Calculations on HfTa2NbC4 (R3m) with PET-MAD-S 1.6 (machine-learned potential) yield a wavenumber of the lowest-lying optical phonon at the Brillouin zone centre (negative if imaginary) of 86.53 cm^-1.
Calculations on R-phase BiFeO₃ (under an applied pressure of 15 GPa) with PBEsol+U yield an effective mass of electrons of 1.02 m₀.
Calculations on monoclinic Fe₂CoNiB₄ (Pm) (-1% (001) biaxial strain) with GGA-PBE yield a cell volume per atom of 7.8 Å3/atom.
Calculations on trigonal GaB₃N₂P₂ (P3m1) with rev-vdW-DF2 yield a formation energy per atom of 0.12 eV/atom.
With PET-OMat-S (machine-learned potential), we obtain for monoclinic MgMnS₂ (C2/m) (+1.5% shear, axes [001] and [010]) (remark: doubtful: it relaxed to a cell whose proportions differ from the given one's by over 8%) a strain energy of 0.363 meV per atom and a shear component of the stress tensor of 0.428 GPa.
Calculations on tetragonal Li₂MnNb₂O₇ (I4/mmm) with PBE+U yield an a of 3.968 Å and a c-axis lattice parameter of 18.37 Å.
With GW (G₀W₀@PBE), we obtain for MgZnO2 (P3m1) (-3% uniaxial strain along [0001]) a theoretical band gap of 3.62 eV. Measurements on MgZnO2 (alloy, P63mc) find a band gap of 4.5 eV (film).
Calculations on rhombohedral Sc₂In₂AlN₅ (R3m) (uniaxial strain ∥ [0001]: -2.25%) with GGA-PBEsol yield a cell volume per atom of 11.0 Å3/atom.
Calculations on monoclinic InAl₅P₆ (Cm) with GFN1-xTB (tight binding) yield a Debye temperature from elastic wave velocities of 414.4 K.
Calculations on cubic perovskite CaTiO₃ with GGA-PBE yield an a of 3.886 Å, a mass density of 3.848 g cm⁻³ and an average nearest-neighbour interatomic distance of 2.104 Å. In experiments on it, a = 3.81 Å (E2_1 (perovskite type), listed as cubic, diffraction). In experiments on CaTiO3 (perovskite, Pnma), the density is 4 g/cm³ (approximate).
Calculations on CsCl-type InBi with r2SCAN meta-GGA yield an average DOS within approximately ±0.2 eV of the Fermi level of 0.546 states/eV per atom and a Fermi velocity averaged over the Fermi surface of 11.67 10⁵ m/s.
With GGA-PBE, we obtain for monoclinic PtFe (C2/m) a net magnetic moment μ of 1.63 Bohr magnetons per atom. As measured, PtFe (L1_0, P4/mmm) has a saturation moment per atom of 1.7 μB (approximate value, magnetometry).
Calculations on Hf2SSeTe2 (P3m1) (P3m1 order with 40% unlike pairs) with optB88-vdW yield an average DOS within approximately ±0.4 eV of the Fermi level of 0.209 states/eV per atom.
With GGA-PBEsol, we obtain for a nanosheet of GeSb₂Se₂Te₂ a wavenumber of the lowest-lying optical phonon at the Brillouin zone centre (negative if imaginary) of 37.30 cm^-1.
Calculations on HfTiSi2 (Cmmm) with LDA (VWN) yield a theoretical band gap of 0.00 eV.
Calculations on Ga2TeSe (P-6m2) (at 4 GPa) with PBE+D3(BJ) yield a relative change in volume ΔV/V_0 of -9.465 %.
With GGA-PBEsol, we obtain for PbFCl-type CaFBr a cell volume per atom of 19.8 Å3/atom.
Calculations on rhombohedral ScAlO₃ (R32) with GGA-PBEsol yield an a of 5.064 Å, a c-axis lattice parameter of 13.57 Å, a mass density of 3.966 g cm⁻³, an average nearest-neighbour interatomic distance of 1.956 Å, a minimum first-shell distance around Sc of 2.009 Å and a longest center-to-vertex distance in the Sc coordination polyhedron of 2.195 Å. As measured, ScAlO3 (perovskite, Pnma) has a density of 4.28 g/cm³.
Calculations on monoclinic NaY₂ScS₄ (C2/m) (uniaxial strain ∥ [010]: +1.5%) with GGA-PBE (remark: doubtful: the average over energy may be far from the value at the Fermi level itself, and can even change the other way) yield an average DOS within approximately ±0.2 eV of the Fermi level of 0.356 states/eV per atom.
Calculations on monoclinic Co₂PdPt (P2₁/m) (lattice fixed to that of Co₂PdNi) with optB88-vdW yield a net magnetic moment μ of 1.00 Bohr magnetons per atom.
Calculations on MnP-type NiSi (Pnma) (-3% biaxial strain in the (001) plane) with GGA-PBEsol yield an average DOS within approximately ±0.2 eV of the Fermi level of 0.311 states/eV per atom.
With PBE+D3(BJ), we obtain for orthorhombic P₂Se₅ (Fdd2) a formation energy per atom of 0.15 eV/atom.
With PBE+D3(BJ), we obtain for trigonal HfSnS₂Se₂ (P3m1) (under biaxial strain of -3.6% in the (0001) plane, other dimensions fixed) an average nearest-neighbour interatomic distance of 2.575 Å, a minimum first-shell distance around S of 2.518 Å and a longest center-to-vertex distance in the S coordination polyhedron of 2.555 Å.
With GGA-PBEsol, we obtain for Cd3Zn3S5Se (Cm) (+1% biaxial strain in the (001) plane, other dimensions held) an effective mass of electrons of 0.12 m₀.